Calculated properties

When a gold substitutional on vanadium in spinel Mg2VO4 (1/4 substitution) is calculated with GAM (remark: doubtful), the spin polarisation of the electronic states near the Fermi level is 50.22 % and the total spin magnetic moment of the cell is 1.091 μB. We ran GGA-PBEsol on the (100) surface plane of Ir2Zn2B [P4/mbm] (11.3 Å thick) and found that its E_surf is 2.61 J/m2. We ran r²SCAN on an antimony substitutional on tellurium (next to 3 Bi) in a sheet of ScGeBiTe4 (1/16 substitution) (remark: doubtful) and found that its work function φ is 6.10 eV. We ran r²SCAN on the (100) surface plane of Be2Y2SiO7 [P-42_1m] (7.3 Å thick) and found that its electron affinity (EA) is 1.22 eV. We ran GGA-PBEsol on the (010) surface plane of Ga3NAsSb [Imm2] (3.9 Å thick) (remark: doubtful) and found that its work function φ is 4.11 eV. We ran r²SCAN on Sc2Zr2Se3S3 [Pm] and found that its formation energy from the elements is -1.86 eV/atom. When Ti2W2C3 [R3m] is calculated with GGA-PBEsol, the density of states N(E) averaged over approximately EF ± 0.4 eV is 0.442 states/eV per atom. When Ag2AlBO4 [I-4] is calculated with HSE, the V/N is 10.9 Å³/atom. When a lead substitutional on aluminum in LiCd2AlSe4 [I-4] (1/5 substitution) is calculated with HSE (remark: doubtful: it includes the strain energy of another functional's geometry), the substitution energy is 2.52 eV. We ran MACE-MPA-0 (machine-learned potential) on BaAgCuSeS [C2/m] and found that its formation energy from the elements is -0.86 eV/atom. We ran HISS on an isolated sheet of TaWReS6 and found that its theoretical largest energy gap near the Fermi level is 2.110 eV and its theoretical highest occupied to lowest unoccupied eigenvalue gap is 2.110 eV. We ran LAK on PbSn2HgTe4 [Pmmm] and found that its density of states N(E) averaged over approximately EF ± 0.4 eV is 0.261 states/eV per atom. When the (110) surface of Ag2Sn3Se8 [C2/m] (13.0 Å film) is calculated with GGA-PBEsol, the electron affinity (EA) is 4.65 eV. When a neutral Ru-on-Ta antisite in TaRuRh2 [P4/mmm] (32-atom cell) is calculated with r²SCAN+SOC, the density of states N(E) averaged over approximately EF ± 0.4 eV is 0.749 states/eV per atom. We ran DD-r²SCANH on a germanium substitutional on silicon (site 2 of 2) in ZrTiPt2Si2 [P-4m2] (1/8 substitution) and found that its theoretical largest energy gap near the Fermi level is 1.561 eV and its theoretical highest occupied to lowest unoccupied eigenvalue gap is 1.561 eV. We ran r²SCAN+SOC on a neutral vacant lead site in Sc2Pd2Pb [P4/mbm] (30-atom simulation cell, with respect to the elemental phases) (remark: doubtful: it includes the strain energy of another functional's geometry) and found that its ΔEf is 2.13 eV. We ran rVV10 on 1T'-TaTe2 [C2/m] and found that its theoretical band gap is 0.00 eV. As measured, TaTe2 (C2/m) has a band gap of 0 eV (metallic, no gap). We ran HSE03 on KCaAs [P4/nmm] and found that its theoretical band gap is 1.85 eV. When the (100) surface plane of Mg3Hf2TaN6 [C2/m] (19.9 Å thick) is calculated with r²SCAN, the E_surf is 1.34 J/m2. We ran HISS on the (100) surface plane of SrFeCoSi2 [I-4m2] (7.9 Å thick) and found that its magnetic moment per atom is 0.60 μ_B/atom. When an isolated sheet of InSbO3 [R-3] (N = 3 layers) is calculated with r²SCAN, the conduction-band effective mass is 1.91 mₑ. When the (110) surface of InGaSb2 [Pmc21] (7.7 Å film) is calculated with HSE, the E_vac − E_VBM is 4.94 eV. We ran r²SCAN on a neutral tin-on-platinum antisite (next to 1 Nb, 3 Sc and 4 Sn) in ScNbPt2Sn2 [Pmn2_1] (24-atom simulation cell, with respect to the elemental phases) and found that its ΔEf is 5.72 eV. We ran r²SCAN on Pb substituting for V in A15 V3Ir [Pm-3n] (1 in 24) and found that its density of states N(E) averaged over approximately EF ± 0.4 eV is 0.739 states/eV per atom. When the (10-10) surface plane of Ti6InSb2 [P-62m] (12.5 Å thick) is calculated with MACE-MPA-0 (machine-learned potential), the E_surf is 1.36 J/m2. When the (11-20) surface plane of CsHSe [R3m] (11.2 Å thick) is calculated with sX-LDA, the theoretical band gap is 3.20 eV. We ran HSE12s on a neutral Ir-on-Zn antisite in SrIrCuZn [R3m] (32-atom cell) and found that its density of states N(E) averaged over approximately EF ± 0.4 eV is 0.362 states/eV per atom. We ran rev-vdW-DF2 on the (110) surface plane of VPt4Pd2 [C2/m] (3.5 Å thick) and found that its density of states N(E) averaged over approximately EF ± 0.2 eV is 0.923 states/eV per atom. We ran r²SCAN on the (11-20) surface of Pb3Sn2Se5 [R-3m] (6.4 Å film) and found that its electron affinity (EA) is 4.20 eV. We ran MS-B86bl on MgScRhPt [F-43m] and found that its density of states N(E) averaged over approximately EF ± 0.2 eV is 0.447 states/eV per atom and its Fermi velocity averaged over the Fermi surface is 4.069 10⁵ m/s. We ran r²SCAN on a neutral Ru-on-Nb antisite (next to 4 Nb and 4 Ru) in Nb3Ru [P4/mmm] (32-atom cell) and found that its average outward movement of the atoms coordinating the defect site is -0.008 angstrom and its maximum displacement of a host atom from its unrelaxed position is 0.049 angstrom. When the (110) surface of Nb5Pt4Cu [P4/mmm] (3.9 Å film) is calculated with SG4 (remark: doubtful: it includes the strain energy of another functional's geometry), the E_surf is 2.57 J/m2.